Simulation summary

Formula & Symmetry & experiment & Theory & Remark & Energy of formation [eV/atom] \\
\hline
SnY3Sb4 & Pm-3m, cubic & - & GGA-PBEsol & - & -0.8 \\
RuPdCaSi2 & I-4m2, tetragonal & - & HSE & - & -0.9 \\
Ag2Au2Ca & I4/mmm, tetragonal & - & HSE & doubtful: it includes the strain energy of another functional's geometry & -0.3 \\
RbNaZnO2 & C2/c & - & SevenNet-0 (machine-learned potential) & - & -1.4 \\
ordered AgIn0.5Al0.5O2 & P-3m1, trigonal & - & LAK & doubtful: it includes the strain energy of another functional's geometry & -1.7 \\
Sr3Na3AsSb2 & P-62m, hexagonal & - & r²SCAN & - & -1.0 \\
GaZnPdCa & R3m, rhombohedral & - & HSE & doubtful: it includes the strain energy of another functional's geometry & -0.6 \\
ordered BiTe0.5S0.5 & R3m, rhombohedral & - & GGA-PBEsol & - & -0.1 \\
Ni3Sn-type LaAl3 & P63/mmc & formation enthalpy -176 kJ/mol, or -0.456 eV/atom (powder, direct calorimetry) & PET-MAD-S 1.6 (machine-learned potential) & - & -0.5 \\
Rb3AuBr2 & I4/mmm & - & r²SCAN & - & -1.5 \\
ordered RbLiS0.5Se0.5 & P4mm, tetragonal & - & r²SCAN & - & -1.4 \\
Ge2SnTe3S & Cm, monoclinic & - & PET-OMAD-S (machine-learned potential) & - & -0.1 \\
ZrW2SSe5 & P3m1 & - & r2SCAN+rVV10 & - & -0.7 \\
TlLi2P & Fm-3m, cubic & - & MACE-MPA-0 (machine-learned potential) & - & -0.3 \\
Al4GaN2As3 & I-4m2, tetragonal & - & r²SCAN & - & -0.6 \\
Sn2S2SeTe & P3m1 & - & vdW-DF3-opt1 & - & -0.3 \\
TaCs2OBr4Cl & I4mm, tetragonal & - & LDA & - & -2.1 \\
cubic Ca2Sn & Fm-3m & - & mBEEF & - & -0.7 \\
Sr3AlO & Pm-3m & - & r²SCAN & - & -1.3 \\
ZnSnSe & P3m1 & - & r²SCAN & - & -0.2 \\
Al2ZnPtBa & I4mm, tetragonal & - & HSE & - & -0.6 \\
VNb3Ta2AsP5 & Cm, monoclinic & - & HSE & doubtful: it includes the strain energy of another functional's geometry & -1.0 \\
WMo5H6 & P-62m, hexagonal & - & HSE & - & 0.0 \\
Al2In3P3N2 & R3m, rhombohedral & - & GGA-PBEsol & - & -0.2 \\
ordered Ta0.4Nb0.6N & P-6m2, hexagonal & - & mBEEF & - & -1.2 \\
AlGa2P2As & P-3m1, trigonal & - & GGA-PBEsol & - & -0.2 \\
Cu5Nb & F-43m, cubic & - & MACE-MPA-0 (machine-learned potential) & - & 0.1 \\
CdAu2SiTe4 & I-42m, tetragonal & - & HSE & - & -0.2 \\
AgIrHf2 & P4/mmm, tetragonal & - & MACE-MPA-0 (machine-learned potential) & - & -0.4 \\
Ir4NiCo & P4/mmm, tetragonal & - & MACE-MPA-0 (machine-learned potential) & - & 0.0 \\
PtSnS3Se & Cm, monoclinic & - & HSE06+D3(BJ) & - & -0.5 \\
AlPtZr & P-62m, hexagonal & - & BLYP & doubtful: it includes the strain energy of another functional's geometry & -1.1 \\